Simulation summary

TaNbW2Se8 in Pmm2 by rev-vdW-DF2 => calculated energy gap 0.00 eV
chalcopyrite BeSiAs2(110) surface, 15.1 Å thick film by LAK => calculated energy gap 0.82 eV
Al3Ni in Pm-3m by r2SCAN+rVV10 => calculated energy gap 0.00 eV; vs measured: Al3Ni (Pnma): band gap 0 eV (metallic, no gap)
NbWO4(100) surface in Cmmm, orthorhombic, 10.4 Å thick film by LDA => calculated energy gap 0.00 eV
wurtzite zinc sulphide(11-20) surface, 7.6 Å thick film by HSE => calculated energy gap 3.98 eV; vs measured: bulk ZnS (2H, P63mc): band gap 3.91 eV (2 K, gap at Gamma)
Cd3SSe2(010) surface in Imm2, orthorhombic, 12.7 Å thick film by GGA-PBE => calculated energy gap 1.23 eV
alpha-PbO2-type stannic oxide(001) surface in Pbcn, orthorhombic, 13.1 Å thick film by HSE06@PBE => calculated energy gap 2.11 eV; vs measured: SnO2 (Pbcn): band gap 3.74 eV (film, optical transmission)
FeSi-type osmium monosilicide(001) surface in P213, cubic, 7.1 Å thick film by GGA-PBE => calculated energy gap 0.00 eV; vs measured: bulk OsSi (cubic FeSi type, P213): band gap 0.34 eV (300 K)
TiAl in Pmmm by GGA-PBEsol => calculated energy gap 0.00 eV; vs measured: TiAl (phase not stated): band gap 0 eV (metallic, no gap)
ferroelectric sodium nitrite by PBE0@PBE => calculated energy gap 5.15 eV; vs measured: optical gap 3.14 eV (293.15 K, optical absorption edge)
B1 yttrium arsenide(001) surface, 11.5 Å thick film by r²SCAN => calculated energy gap 0.00 eV
AlB3N2AsP in Cm by GGA-PBE => calculated energy gap 0.18 eV